DFT results

| crystal | symmetry | case | theory | remark | result | experimental value |
|---|---|---|---|---|---|---|
| Pt | Fm-3m | - | SevenNet-0 (machine-learned potential) | - | bulk modulus B0 251 GPa | bulk modulus 277 GPa (fcc) |
| Zn2STe | R3m | neutral Te vacancy (V_Te), 28-atom cell | HSE06@PBE | - | computed max. energy gap near EF 1.773 eV; computed energy of the lowest unoccupied state relative to the highest occupied state 1.773 eV | undoped ZnS0.5Te0.5 (alloy): band gap 2.36 eV |
| Li8SeS3O16 | P1 | - | PBE | doubtful: it includes the strain energy of another functional's geometry | E_form -1.6 eV per atom | - |
| Ni3Co8Ir3 | P3m1 | Co-site Fe (Fe_Co) (site 2 of 8), 4.17% Fe | PBE | - | a-axis length 2.605 Å; unit cell dimension c 28.59 Å; ⟨dNN⟩ (dopant site, 12-fold coordination) 2.543 Å; lattice volume change on a per-atom basis 0.062 % | - |
| CrGeTe2(100) slab | Pnnm | 13.6 Å film | LDA | doubtful: it includes the strain energy of another functional's geometry | surface energy 0.6 J/m^2 | - |
| WO2 | - | (100) film, about 10 Å thick | PBE | - | a-axis length 2.702 Å; cell length b 4.992 Å; avg. NN distance rNN 1.941 Å; vertical distance between the top and bottom atoms 10.08 Å | - |
| PtHfS2Se2 | Pm | - | r2SCAN+D3(BJ) | - | a-axis length 5.955 Å; cell length b 3.653 Å; unit cell dimension c 6.012 Å; calculated density 7.563 g/cm³; avg. NN distance rNN 2.473 Å; conventional unit cell angle β 90.45 ° | - |
| α-BeO | - | - | PBE | - | static εr 7 | static permittivity 6.5 (wurtzite, 293 K, at 1 MHz) |
| CuPt-ordered Ga2PAs | R3m | neutral As vacancy, 28-atom cell, from the pure elements | PET-OMat-S (machine-learned potential) | - | formation energy E_f 2.2 eV | - |
| MoWSeTe3 | P3m1 | neutral antisite Mo on the Te sublattice (Mo_Te) (site 2 of 3), 24-atom cell, from the pure elements | rev-vdW-DF2 | - | formation energy E_f 3.7 eV | - |
| ZrBr3 | P63/mcm | neutral Br vacancy (V_Br), 24-atom cell, Zr-rich | r2SCAN | doubtful: it includes the strain energy of another functional's geometry | formation energy E_f 1.6 eV | - |
| ZnCdTe2 | P-4m2 | - | r2SCAN | - | hole conductivity effective mass (directional harmonic mean) 0.220 m_e | - |
| HfSiTe | - | Te-site I (I_Te) in a sheet, under +0.5% of biaxial strain in its plane, 1 in 8 | WC | doubtful | work function φ 4.6 eV | - |
| GaS | - | S-site Sb (Sb_S) in a sheet, 1 in 18 | PBE | doubtful | electron affinity 5.7 eV | - |
| Hf5NbC6 | P-3m1 | neutral C vacancy (site 1 of 3), 48-atom cell, from the pure elements | r2SCAN+rVV10 | - | formation energy E_f 2.0 eV | - |
| AlScY2O6 | R3 | - | PBE | - | electron effective mass m* 1.33 m_e | - |
| B4N3P(11-20) slab | P3m1 | 4.0 Å film | PBEsol | - | IP 5.1 eV | - |
| SbP | Aem2 | sheet, 1 layer | PBE+D3(BJ) | doubtful | IP 4.1 eV | - |
| SnS2 | - | neutral S vacancy (V_S) in a sheet, 36-atom cell | PBEsol | - | electron affinity 5.2 eV | - |
| HfSSe | - | Cl substituting for Se (site 1 of 3) in a sheet, 1 in 9 | PBE | doubtful: it includes the strain energy of another functional's geometry | substitution energy -0.5 eV | - |
| Co2Si | Pnma | neutral antisite Co on the Si sublattice (Co_Si), 24-atom cell, Si-rich | PBE | - | formation energy E_f 2.6 eV | - |
| high-temperature clinoenstatite (MgSiO3) | - | - | LDA | - | computed max. energy gap near EF 4.551 eV; computed energy of the lowest unoccupied state relative to the highest occupied state 4.551 eV | MgSiO3 (enstatite, Pbca): band gap 8.8 eV (300 K, normal-incidence specular reflectance) |
| L12 FeNi3 | - | - | PBE | - | C44 135.2 GPa; max. atomic spin moment ms 2.909 μB; Hill-averaged Poisson ratio 0.286; longitudinal wave velocity of the polycrystalline aggregate 6.165 km s⁻¹; transverse elastic wave velocity in the polycrystal 3.376 km s⁻¹; θD from the mean sound velocity 502.0 K | C44 123 GPa (rectangular parallelepiped resonance), ordered moment 2.97 μB (Cu3Au type (L1_2), for Fe, 298 K, neutron diffraction and magnetization); FeNi3 (phase not stated): Debye temperature 400 K (calorimetric, approximate value, specific heat) |
| cubic InN | - | - | r2SCAN | - | computed energy of the lowest unoccupied state relative to the highest occupied state 0.000 eV | - |
| trigonal In2S3 | P-3m1 | sheet, 3 layers | PBE+D3 | - | IP 6.7 eV | - |
| 3C-GaP | - | - | PBE | - | a-axis length 5.510 Å; calculated density 3.998 g/cm³; avg. NN distance rNN 2.386 Å; min. internuclear distance 2.386 Å | a = 5.45 Å (zincblende, table headed low temperature), density 4.138 g/cm³ (cubic, 300 K) |
| Ni2YB2C | I4/mmm | neutral B vacancy (V_B), 30-atom cell, from the pure elements | PBEsol | - | formation energy E_f 2.3 eV | - |
| Ge3N4 | I-43d | neutral F interstitial (F_i), 28-atom cell, Ge-rich | RPBE | doubtful: it includes the strain energy of another functional's geometry | formation energy E_f 1.7 eV | - |
| NiCoGe2 | Pmn21 | - | r2SCAN | - | atomic volume 13 Å^3/atom | - |
| cubic BaSnO3 | Pm-3m | - | PW91 | - | computed bandgap 0.8 eV | band gap 3.1 eV (perovskite) |
| rock-salt HfC | Fm-3m | C-site P (P_C), 1 in 16 | MACE-MPA-0 (machine-learned potential) | - | substitution energy 0.7 eV | - |
| In3GaAs4 | Amm2 | neutral As vacancy (next to 1 Ga and 3 In), 32-atom cell | PW91 | doubtful | total spin moment per cell 0.245 μB; max. atomic spin moment ms 0.046 μB | - |